DFT (r2SCAN) run on hexagonal Pd2Ge (P-62m, No. 189) finished: V/N = 15.0 A^3/atom
DFT (r2SCAN) run on BeCd3Te4 (P-43m) finished: V/N = 31.7 A^3/atom
vdW-DF3-opt1 run on Zn2F3I (Cm, No. 8) finished: V/N = 20.7 A^3/atom
HISS run on Y4Zr (I4/m, No. 87) finished: V/N = 31.7 A^3/atom
DFT (PBEsol) run on chalcopyrite cadmium tin arsenide, biaxially strained by -0.8% in the (110) plane finished: V/N = 27.7 A^3/atom
DFT (r2SCAN) run on Mg2Ta2Ti (I4/mmm, No. 139) finished: V/N = 18.9 A^3/atom
DFT (r2SCAN) run on BaSrCrTaO6 (F-43m), at 6 GPa (remark: not the ground state) finished: V/N = 12.3 A^3/atom
MS1 run on RuAl4 (P-6m2, No. 187) finished: V/N = 15.5 A^3/atom
MACE-MPA-0 (machine-learned potential) run on TiAgF6 (P-1), +0.5% biaxial strain in the (001) plane finished: V/N = 16.4 A^3/atom [experiment: unstrained TiAgF6 (P-1): volume = 14.10 Å³/atom (diffraction)]
DFT (PBEsol) run on ordered NbGa0.5Al1.5 (R-3m, No. 166) finished: V/N = 15.4 A^3/atom
MS0 run on TaNbV3 (Cm, No. 8), at 12 GPa finished: V/N = 14.3 A^3/atom
HSEsol run on HfScTi2P2 (P4mm, No. 99) finished: V/N = 15.8 A^3/atom